First-principles data

GFN1-xTB (tight binding) predicts that Nb10Mo (#12) has a volume of 18.7 Å³ per atom.

Measurements on unstrained Ga0.5In0.5P (alloy, F-43m) find a band gap of 1.85 eV (direct). r2SCANh predicts that InGaP2 (P3m1) (+3% biaxial strain in the (0001) plane) has a calculated smallest direct gap of 1.050 eV.

r2SCAN gives Ga4AlP5 (R3m) (+2.4% biaxial strain in the (0001) plane, other dimensions held) a mean distance to the nearest neighbour of 2.380 Å, a shortest distance from Al to its first shell of neighbours of 2.382 Å and a longest distance from Al to its first shell of neighbours of 2.403 Å.

LDA predicts that BaIn6Si2 (#123) (fixed BaIn6Al2 cell) has a density of states within about 0.2 eV of the Fermi level of 0.492 states/eV per atom.

MACE-MPA-0 (machine-learned potential) predicts that Hg3Zn5S6Se2 (#156) (+1.6% (0001) biaxial strain) has a volume of 23.9 Å³ per atom.

AM05 predicts that KNaPH (#156) (remark: without LO-TO splitting) has a highest zone-center phonon frequency of 2105 cm⁻¹.

rVV10 predicts that HfMnSe4 (#12) has a bulk modulus of 35 GPa.

r2SCAN+D3(BJ) gives AgTlO2 (R-3m) a volume of 16.1 Å³ per atom.

PBEsol+DMFT gives Zr4NiGe (P4/mcc) (at 6 GPa) a largest lasting moment of a d shell in the paramagnet of 0.028 μB, a largest instantaneous moment of a d shell of 1.047 μB and a mass enhancement of the quasiparticles of 1.018.

r2SCAN predicts that Rh8Cu (I4/mmm) (at 8 GPa) has a volume of 13.2 Å³ per atom.

r2SCAN predicts that ZrTa3Pt2Ge4 (#8) (-0.5% [001] uniaxial strain) has a volume of 16.8 Å³ per atom.

PET-OMat-S (machine-learned potential) gives ReNiSn (#215) a volume of 17.1 Å³ per atom.

PBEsol gives ZnIn2GeO6 (#146) (-2.4% [0001] uniaxial strain) an energy relative to the unstrained cell of 3.879 meV/atom and a uniaxial stress, positive in tension of -4.086 GPa.

r2SCAN gives Ti4Ru2NiAl9 (#99) (+3% [001] uniaxial strain, lateral dimensions fixed) a density of states within about 0.4 eV of the Fermi level of 0.654 states/eV per atom, an energy relative to the unstrained cell of 7.636 meV/atom and a uniaxial stress, positive in tension of 5.556 GPa.

PBEsol+SOC gives Cs2RhCl2Br4 (#139) a density of states within about 0.2 eV of the Fermi level of 0.946 states/eV per atom, a largest spin moment on one atom of 0.272 μB and a largest orbital moment on one atom, in size of 0.102 μB.

PBEsol gives tantalum monoxide (#119) a density of states within about 0.4 eV of the Fermi level of 0.606 states/eV per atom.

Experimentally, YAsS (Pnma) has a = 16.889, b = 3.806, c = 3.841 Å (high-resolution synchrotron powder X-ray diffraction, on the paper's own axes). PBEsol gives YAsS (#62) a lattice constant a of 16.78 Å, a lattice constant b of 3.777 Å, a lattice constant c of 3.791 Å, a density of 5.417 g/cm³ and a mean distance to the nearest neighbour of 2.694 Å.

MACE-MPA-0 (machine-learned potential) predicts that TiCo4Ni (#216) has a volume of 12.0 Å³ per atom.

PBEsol gives PtNi3Cu3Al (#160) a formation energy of -0.16 eV per atom.

In the lab, ZrS3 (monoclinic, P21/m) at ambient pressure shows an optical gap of 2.17 eV (single crystal, optical transmission). HSE06+D3 predicts that ZrS3 (Cmcm) (at 3 GPa) has a calculated band gap of 1.69 eV.

r2SCAN predicts that Mg2AgGaTe3Se (#9) has a mean electron effective mass of 0.16 electron masses.

r2SCAN+D3(BJ) gives C14H12N2O4 (#2) (6 GPa) a lowest optical phonon at the zone centre (negative if imaginary) of 89.07 cm⁻¹.

GFN1-xTB (tight binding) predicts that 1T-niobium disulfide (#164) (+1% [11-20] uniaxial strain) has a density of states within about 0.2 eV of the Fermi level of 1.125 states/eV per atom, a mean Fermi velocity of 2.035 10⁵ m/s, an energy relative to the unstrained cell of 0.633 meV/atom and a uniaxial stress, positive in tension of 0.946 GPa.

EV93 predicts that Y2ScInN4 (#47) (fixed Y2ScGaN4 cell) has a mean electron effective mass of 0.27 electron masses.